| Compound | Space group | Case | measured | Method | Average volume per atom [Å3/atom] |
|---|---|---|---|---|---|
| tetragonal InHfN₂ | P4/mmm | - | - | DFT (LDA) | 12.1 |
| ScZrNi2 | Amm2 | - | - | vdW-DF-cx | 16.1 |
| orthorhombic KTe | Pbam | - | KTe (P63/mmc): volume = 42.70 Å³/atom (diffraction) | DFT (LDA) | 31.7 |
| tetragonal B₃N₂As | I-4m2 | uniaxial [110] strain of +1.5% | - | GFN1-xTB (tight binding) | 8.3 |
| monoclinic InSeO₃F | P2₁/m | - | - | DFT (LDA) | 14.4 |
| monoclinic H₄NiO₂Br₂ | C2/m | - | - | DFT-r2SCAN | 14.9 |
| Na3TeF | Pm-3m | -0.8% biaxial strain in the (001) plane | - | DFT-HSE06 | 20.3 |
| rhombohedral ordered Sc₀.₆Ga₀.₂Al₀.₂N | R3m | - | - | PET-OMat-S (machine-learned potential) | 13.3 |
| HgZnSTe | I212121 | - | - | DFT-r2SCAN | 26.9 |
| cubic PtCoCa₈ | Fm-3m | - | - | DFT-PBEsol | 33.5 |
| rhombohedral ordered Zn₀.₈Hg₀.₂S₀.₂Te₀.₈ | R3m | - | - | HSE12 | 28.2 |
| orthorhombic VTl₃O₄ | Imm2 | - | - | PET-OMat-S (machine-learned potential) | 21.5 |
| orthorhombic PdRa₂O₃ | Immm | - | - | DFT-PBEsol | 18.3 |
| GeSi3 | P-4m2 | - | - | GFN1-xTB (tight binding) | 22.6 |
| Ba3Lu2O7 | I4/mmm | at 6 GPa | - | PET-MAD-S 1.6 (machine-learned potential) | 15.8 |
| rhombohedral V₃NbTa₂ | R-3m | - | - | DFT-r2SCAN | 15.8 |
| CdHg3O4 | Pm | -1% biaxial strain in the (010) plane | - | rVV10 | 16.1 |
| rhombohedral AlV₃Nb₂ | R-3m | - | - | DFT-HSE06 | 15.0 |
| LaBr2 | R3m | +2.4% biaxial strain in the (0001) plane | unstrained LaBr2 (P63/mmc): volume = 33.71 Å³/atom (diffraction) | optB88-vdW | 34.6 |
| orthorhombic GaPtYCa | Amm2 | - | - | r²SCAN+SOC | 23.5 |
| orthorhombic ordered In₀.₂₅Ga₀.₇₅As₀.₅P₀.₅ | Amm2 | - | - | DFT-r2SCAN | 22.8 |
| cubic BiLi₂Rb | Fm-3m | - | - | PET-OMAD-S (machine-learned potential) | 26.0 |
| chalcopyrite InCuS₂ | - | - | volume = 21.04 Å³/atom (diffraction) | DFT-r2SCAN | 21.2 |
| NbCu2Ag | P4/mmm | - | - | WC | 14.4 |